First-principles data

[r²SCAN] WCr₄ (space group I4/m, tetragonal): volume per atom = 12.3 Å³/atom
[MACE-MPA-0 (machine-learned potential)] As₂Ir₂O₇ (space group Fd3̄m, cubic): volume per atom = 11.3 Å³/atom
[HSE] K2SrZn2Se3S (space group P-1): volume per atom = 28.0 Å³/atom
[GGA-PBEsol] Ge₂Hg₂STe₃ (space group P4/mmm, tetragonal): volume per atom = 25.2 Å³/atom
[HSE06+D3] AsSeBr (space group P3m1, trigonal): volume per atom = 26.1 Å³/atom
[SCAN+rVV10] C₁₀H₁₆N₂O₃S₄ (space group C2/c, monoclinic): volume per atom = 9.9 Å³/atom [measured: volume = 11.05 Å³/atom (300 K, diffraction)]
[MS0] BaAg₂InSe₄ (space group I4̄2m, tetragonal): volume per atom = 27.5 Å³/atom
[PET-OMat-S (machine-learned potential)] Fe₆NiGe (space group P4/mmm, tetragonal) (remark: doubtful: it relaxed to a cell whose proportions differ from the given one's by over 8%): volume per atom = 11.7 Å³/atom
[r²SCAN] LiTaOsSn (space group F-43m): volume per atom = 15.8 Å³/atom
[HSE06+D3(BJ)] TiNbMo2S8 (space group P-6m2): volume per atom = 17.3 Å³/atom
[r²SCAN+rVV10] fcc Kr (space group Fm3̄m, cubic): volume per atom = 43.4 Å³/atom
[MACE-MPA-0 (machine-learned potential)] ZnHf4In5 (space group P4/mmm): volume per atom = 21.3 Å³/atom